At the WC level, RuPdSi2 [P2_1/m, no. 11] (+2% (001) biaxial strain) shows a computed E_g of 0.00 eV.
According to AM05, InMn3C [Pm-3m, no. 221] (magnetic moments reversed on every other (111) plane) has a net magnetic moment μ of 0.00 μ_B/atom.
According to PBEsol, D022 Ni3V (uniaxially strained by +0.5% along [001]) has an atomic volume of 10.8 Å^3/atom. Measurements on unstrained Ni3V (I4/mmm) find a volume of 11.14 Å³/atom (diffraction).
According to MACE-MPA-0 (machine-learned potential), WTa2N3 [P-6, no. 174] has a ΔE_f of -0.71 eV/atom.
At the r2SCAN level, SnHfPb2O6 [P4/mmm, no. 123] shows an atomic volume of 13.8 Å^3/atom.
According to revPBE, L11 CuNi has a ΔE_f of 0.02 eV/atom.
According to PBE, Co7Fe [Fmmm, no. 69] (-3% equibiaxial strain in (010), other strain components zero) has a net magnetic moment μ of 1.72 μ_B/atom.
At the r2SCAN+rVV10 level, InBNP [Pmm2, no. 25] shows a ΔE_f of 0.54 eV/atom.
At the PET-OMat-S (machine-learned potential) level, TiHfO4 [Pmmm, no. 47] (+4.5% shear deformation between [001] and [100]) shows a strain energy per atom of 7.529 meV atom⁻¹ and a shear stress σ_s of 4.532 GPa.
At the PBE level, AuNaTe [P6_3/mmc, no. 194] (+1% axial strain along [0001] at fixed cross-section) shows a mean distance to the closest neighbouring atom of 2.973 Å, a minimum first-shell coordination distance d_min of Au of 2.714 Å and a d_max from Au to its first coordination shell of 2.714 Å.
According to PBE, TaScC2 [P6_3/mmc, no. 194] (+1% equibiaxial strain in (11-20), other strain components zero) has an average DOS within approximately ±0.2 eV of the Fermi level of 0.161 states/eV per atom, a strain energy per atom of 3.829 meV atom⁻¹ and an avg. in-plane stress (+ = tension) of 5.246 GPa.
At the PBEsol level, BaGe [Cmcm] (-1% uniaxial strain along [001]) shows a computed E_g of 0.00 eV.
According to PBEsol, Ni7Si4 [P-6m2, no. 187] (+1% equibiaxial strain in (0001), other strain components zero) has an average DOS within approximately ±0.4 eV of the Fermi level of 0.493 states/eV per atom, a strain energy per atom of 3.490 meV atom⁻¹ and an avg. in-plane stress (+ = tension) of 5.193 GPa.
At the PBEsol level, monoclinic Ag2CO3 (uniaxially strained by -2.4% along [010]) shows an average electron effective mass of 0.84 m0.
According to r2SCAN, GaIn2AlO6 [R3, no. 146] (remark: doubtful) has a hole effective mass (harmonic mean over directions) of 1.900 m0.
At the r2SCAN+rVV10 level, Ti3PbBa2O9 [P-3m1, no. 164] shows a ΔE_f of -3.19 eV/atom.